At the r2SCAN meta-GGA level, CoAu₃ in #139 (remark: not the ground state) shows a V/N of 16 A^3/atom.

At the SevenNet-0 (machine-learned potential) level, SbGaCl₆ in #148 shows a V/N of 27 A^3/atom. In experiments on SbGaCl6 (P21/c), the volume is 29.48 Å³/atom (diffraction).

At the GFN1-xTB (tight binding) level, Nb₁₆CuPt in #65 (+2.4% biaxial strain in the (010) plane) shows a V/N of 19 A^3/atom.

According to r²SCAN+D3(BJ), C₆H₅FN₂ in #2 has a V/N of 10 A^3/atom.

According to BEEF-vdW, krypton in #225 has a V/N of 52 A^3/atom.

According to MS-B86bl, CaMgPH in #186 has a V/N of 19 A^3/atom.

At the DFT (PBEsol) level, LaNi₂C₄ in #141 shows a V/N of 11 A^3/atom.

At the vdW-DF3-opt1 level, TaPd in Pm-3m shows a V/N of 16 A^3/atom.

At the rev-vdW-DF2 level, Nb₂MoWSe₈ in #6 shows a V/N of 21 A^3/atom.

At the AM05 level, MgLa₂CoCu in #123 shows a V/N of 25 A^3/atom.

At the HSE06 hybrid DFT level, RhSn₄ in #152 (+1% biaxial strain in the (11-20) plane) shows a V/N of 23 A^3/atom.

According to r2SCAN meta-GGA, MnNbO3 in R-3c (spins ferromagnetic) has a V/N of 12 A^3/atom.

According to CHGNet 0.3.0 (machine-learned potential), NaLiMgZrSe₄ in #10 (-0.5% uniaxial strain along [100]) has a V/N of 23 A^3/atom.

According to SevenNet-0+D3(BJ) (machine-learned potential), ordered GaTe₀.₂₅S₀.₇₅ in #12 (P1 order with 44% unlike pairs) has a V/N of 23 A^3/atom.

At the PET-OMat-S (machine-learned potential) level, Li2SiWO6 in R3 shows a V/N of 10 A^3/atom.

According to optB88-vdW, NiS2 in R-3m has a V/N of 18 A^3/atom. When NiS2 (Pa-3) is measured, the volume is 15.24 Å³/atom (135 K, diffraction).

At the r2SCAN meta-GGA level, V₆W in #148 shows a V/N of 14 A^3/atom.

According to EAM (force field), Mo₆Co₇ in #166 (+2.4% uniaxial strain along [0001]) has a V/N of 14 A^3/atom. Measurements on unstrained Mo6Co7 (R-3m) find a volume of 12.90 Å³/atom (diffraction).

At the DFT-LDA level, β-TaRu shows a V/N of 15 A^3/atom. Experimentally, it has a volume of 16.19 Å³/atom (diffraction).

According to DFT (PBEsol), Zr2TiCo2Si3 in Cmc21 (+1% biaxial strain in the (001) plane) has a V/N of 15 A^3/atom.

At the r2SCAN meta-GGA level, Na3InCl6 in R-3 shows a V/N of 25 A^3/atom.

According to r2SCAN meta-GGA, Sb2InSn in Cmmm has a V/N of 29 A^3/atom.

At the HSE06 hybrid DFT level, Sc₂Ti₂MoAl₃ in #119 shows a V/N of 17 A^3/atom.

At the r2SCAN meta-GGA level, Ca₂Co₂CuO₅ in #38 (+1% biaxial strain in the (001) plane) shows a V/N of 12 A^3/atom.